Simulation summary

formula; symmetry; method; result; expt.
Zn2NpO2(PO4)2; C2/m; DFT-HSE06; calculated least direct gap 3.44 eV; -
ilmenite-type calcium stannate; -; GW (G0W0@r²SCAN); "calculated least direct gap 5.76 eV; quasiparticle weight at valence top 0.77; quasiparticle weight at conduction bottom 0.84; calculated band gap with spin-orbit coupling 5.47 eV; calculated least direct gap with spin-orbit coupling 5.75 eV"; band gap 4.4 eV (powder, optical absorption)
Sn₃PbTe₄; Cmmm; DFT-HSE06; "calculated least direct gap 0.24 eV; calculated band gap with spin-orbit coupling 0.00 eV"; -
K2Na2CeS4; C2/m; DFT-HSE06; "calculated least direct gap 2.43 eV; calculated band gap with spin-orbit coupling 2.09 eV; calculated least direct gap with spin-orbit coupling 2.30 eV"; -
Ra3TiO5; I4/mcm; DFT-HSE06; "calculated least direct gap 4.18 eV; calculated band gap with spin-orbit coupling 4.06 eV; calculated least direct gap with spin-orbit coupling 4.09 eV"; -
C₁₆H₁₈N₂O₃S; P-1; DFT-HSE06; "calculated least direct gap 3.50 eV; calculated band gap with spin-orbit coupling 3.47 eV"; -
InNaF₃; C2/m; DFT-HSE06; "calculated least direct gap 4.59 eV; calculated band gap with spin-orbit coupling 3.42 eV"; -
Na2MnCl4; Pbam; DFT-HSE06; calculated least direct gap 5.22 eV; -
AlSbSe₃; Cmc2₁; r²SCAN+rVV10; "calculated least direct gap 1.77 eV; calculated band gap with spin-orbit coupling 1.50 eV"; -
MnMgSe₂; R3m; DFT-HSE06; calculated least direct gap 3.19 eV; -
C₇H₆CuIN₄; P-1; r²SCAN+rVV10; "calculated least direct gap 1.47 eV; calculated band gap with spin-orbit coupling 1.41 eV"; -
Cs2PaBr6; Fm-3m; DFT-HSE06; calculated least direct gap 3.30 eV; -
Sn₂Mg₆Ge; P-3m1; DFT-HSE06; "calculated least direct gap 0.67 eV; calculated band gap with spin-orbit coupling 0.16 eV; calculated least direct gap with spin-orbit coupling 0.51 eV"; -
thallium tetrachloroaluminate; Pnma; DFT-HSE06; "calculated least direct gap 5.90 eV; calculated band gap with spin-orbit coupling 5.42 eV; calculated least direct gap with spin-orbit coupling 5.46 eV"; -
KMnTeO6; P312; DFT-HSE06; "calculated least direct gap 1.21 eV; calculated band gap with spin-orbit coupling 1.20 eV"; -
Ta₂TiRa₃O₉; P-1; DFT-HSE06; "calculated least direct gap 1.16 eV; calculated band gap with spin-orbit coupling 0.71 eV"; -
Bi₃SbSe₃; P2₁/m; DFT-HSE06; "calculated least direct gap 0.76 eV; calculated band gap with spin-orbit coupling 0.00 eV"; -
MgHgBr4; R-3m; DFT-HSE06; "calculated least direct gap 3.24 eV; calculated band gap with spin-orbit coupling 3.09 eV; calculated least direct gap with spin-orbit coupling 3.09 eV"; -
In₂Sr₂O₅; C2/m; DFT-HSE06; "calculated least direct gap 3.43 eV; calculated band gap with spin-orbit coupling 3.03 eV"; -
LaP3O9·3H2O; P-6; DFT-HSE06; "calculated least direct gap 7.66 eV; calculated band gap with spin-orbit coupling 7.31 eV"; -
Be₂GeSiAs₄; I-4; DFT-HSE06; "calculated least direct gap 1.72 eV; calculated band gap with spin-orbit coupling 1.16 eV"; -
V₂CaK₂O₇; P-1; DFT-HSE06; "calculated least direct gap 5.08 eV; calculated band gap with spin-orbit coupling 5.03 eV"; -
ThHBr₂; R3m; r²SCAN+rVV10; "calculated least direct gap 0.10 eV; calculated band gap with spin-orbit coupling 0.00 eV"; -
Y₃O₃Te; R-3; DFT-HSE06; "calculated least direct gap 1.12 eV; calculated band gap with spin-orbit coupling 0.44 eV; calculated least direct gap with spin-orbit coupling 1.12 eV"; -